{"compound": "W3VCN", "space_group": "Imm2, no. 44", "method": "r²SCAN-L", "calculated bandgap energy [eV]": 0.00}
{"compound": "In5Al2As4P3", "space_group": "R3m, no. 160", "system": "+4.5% shear strain between [1-100] and [0001]", "method": "PBEsol", "calculated minimum direct band gap [eV]": 0.243}
{"compound": "InSiP", "space_group": "R3m, no. 160", "method": "r²SCAN", "incompressibility [GPa]": 74}
{"compound": "Ga2Al4P3Sb3", "space_group": "P3m1, no. 156", "method": "PBEsol", "atomic volume [Å^3/atom]": 24.5}
{"compound": "GeSi6C", "space_group": "R3m, no. 160", "system": "at 15 GPa", "method": "MS1", "atomic volume [Å^3/atom]": 16.2}
{"compound": "HgCd3SeTe3", "space_group": "R3m, no. 160", "method": "HSE06", "E_f [eV per atom]": -0.53}
{"compound": "Li2SiS3", "space_group": "Cmc21, no. 36", "method": "HSE06", "calculated minimum direct band gap [eV]": 4.346}
{"compound": "La2O3", "space_group": "P-3m1", "system": "at 8 GPa", "method": "PBEsol", "remark": "without LO-TO splitting", "highest optical phonon frequency at Γ [cm^-1]": 460, "experimental value": "La2O3 (P-3m1) at ambient pressure: highest zone-centre phonon 408 cm⁻¹ (single crystal, Raman spectroscopy)"}
{"compound": "ZnAl2O4 spinel", "space_group": "Fd-3m", "system": "-3% biaxial strain in the (110) plane", "method": "PBEsol", "remark": "without LO-TO splitting", "highest optical phonon frequency at Γ [cm^-1]": 789, "experimental value": "unstrained ZnAl2O4 (Fd-3m): highest zone-centre phonon 758 cm⁻¹ (single crystal, Raman)"}
{"compound": "SrAgPO4", "space_group": "I-4", "method": "PBEsol", "E_f [eV per atom]": -2.15}
{"compound": "SrPtBi2", "space_group": "Cmmm, no. 65", "method": "optB88-vdW", "remark": "doubtful", "mean magnitude of the group velocity on the Fermi surface [10⁵ m/s]": 4.694}
{"compound": "Sc2SnSi3O11", "space_group": "P1", "method": "HSE06+D3(BJ)", "lowest zone-centre optic mode frequency (negative when imaginary) [cm^-1]": 65.31}